DFT results

When Rb2Al6Ge2Sb3As (Pm) is calculated with hybrid DFT (HSE06), the V/N is 29 Å^3/atom.
We ran HSE06+D3 on NaInBr2 (I4_1/amd) and found that its V/N is 30 Å^3/atom.
When NbMo2C2 (R-3m) (spin-orbit: if heavy) is calculated with DFT (r2SCAN), the r2SCAN logarithmically averaged phonon energy ħω_log, with the spin-orbit coupling correction if any is 22.8 meV, the clean-limit London penetration depth (r2SCAN, with any spin-orbit correction) is 45 nm, the ξ_clean (r²SCAN, incl. spin-orbit coupling correction, if any) is 48 nm, the relative width of the superconducting gap distribution on the Fermi surface in r2SCAN, with any spin-orbit coupling correction is 31 % and the r2SCAN λ⟨ω²⟩ with spin-orbit correction where applied is 970 meV².
We ran DFT (r2SCAN) on MoTc6Ge (P4/mmm) and found that its ρ is 10.85 g/cm³, its E_coh is 5.84 eV/atom and its total DOS at the Fermi energy is 0.603 per eV per atom.
When TlLaSe2 (R-3m) is calculated with hybrid DFT (HSE06), the computed Eg is 2.1 eV.
When ScTaNbO2N3 (Cmc21) is calculated with DFT (r2SCAN), the V/N is 13 Å^3/atom.
When double perovskite Bi2FeCrO6 is calculated with hybrid DFT (HSE06), the V/N is 12 Å^3/atom.
When Rb12Th6Se19 (Cm) is calculated with hybrid DFT (HSE06), the computed Eg is 2.9 eV.
We ran HSE06 with spin-orbit coupling where it matters, averaged at 300 K, over all directions on CrAlP (I4mm) and found that its average hole effective mass (HSE06) is 0.69 m₀.
When Cu2CdZnTe4 (Pmn2_1) is calculated with DFT (r2SCAN), the E_form is -0.3 eV/atom.
We ran r²SCAN+rVV10 on Ti3Ag (Pm-3m) and found that its V/N is 17 Å^3/atom. Experiment gives Ti3Ag (P4/mmm) a volume of 17.31 Å³/atom (diffraction).
When KNa3Mg2Si2S8 (P222) is calculated with r²SCAN+rVV10, the V/N is 21 Å^3/atom.
We ran derived from AMSET without the carriers' screening of phonons (r²SCAN's bands fitted to HSE06's, with spin-orbit coupling), and from the phonons' Boltzmann equation (r²SCAN) on RbBaYWO6 (F-43m) (temperature: 300) and found that its peak n-type ZT at 900 K with the lattice thermal conductivity scaled from 300 K is 0.6.
We ran DFT (r2SCAN) on Li2BaSn2Te4 (R-3m) and found that its r2SCAN electronic dielectric constant is 10.12.
We ran Boltzmann equation in r²SCAN on KAuAl2Te3Se (I41/acd) (temperature: 300) and found that its direction-averaged lattice contribution to the thermal conductivity at 300 K from Boltzmann transport theory at the r2SCAN level is 0.32 W/m·K, its lattice thermal conductivity along the least conductive direction at 300 K (BTE, r2SCAN) is 0.31 W/m·K, its κph anisotropy ratio (max/min, 300 K, r2SCAN-BTE) is 1.08, its mean relative phonon linewidth at 300 K (r2SCAN) is 6.8 % and its r2SCAN coherence fraction κC/(κP + κC) at 300 K is 54 %.
We ran DFT (r2SCAN) on the (211) GaCr2Te4 surface (Fd-3m) and found that its surface energy per unit area is 0.5 J/m^2.
We ran DFT (r2SCAN) on the (210) Li2Ge3B12 surface (P4_2/mmc) and found that its work function Φ is 3.9 eV.
When 2H-BaMnO3 (P6_3/mmc) is calculated with r²SCAN+U, the ρ is 5.83 g/cm³ and the energy relative to competing phases is -25 meV/atom. Measurements on BaMnO3 (β, hexagonal, P63/mmc) find a density of 6.11 g/cm³ (X-ray density).
When Ca4O3 (R-3m) is calculated with DFT (r2SCAN), the daylight transmittance at a film thickness of 10 nm is 87 %, the plasmonic figure of merit −ε′/ε″ at 633 nm is 0.00, the reflectance at 633 nm is 15 % and the difference in %R between polarizations (λ = 633 nm) is 2 points.
When the (110) surface of Na2SbBr5 (C2) is calculated with r²SCAN+rVV10, the surface energy per unit area is 0.2 J/m^2.
When the (0001) Zr6Ti2Re surface (R-3) is calculated with DFT (r2SCAN), the surface energy per unit area is 1.6 J/m^2.
When the (31-2) GeSiB5 surface (C2/m) is calculated with r²SCAN+rVV10, the IP is 5.2 eV.
We ran r²SCAN+U on Mn2SiO4 (Fd-3m) and found that its net spin moment is 0.0 μB/atom.
When ZrMnB4 (P6/mmm) is calculated with DFT (r2SCAN), the net spin moment is 0.0 μB/atom.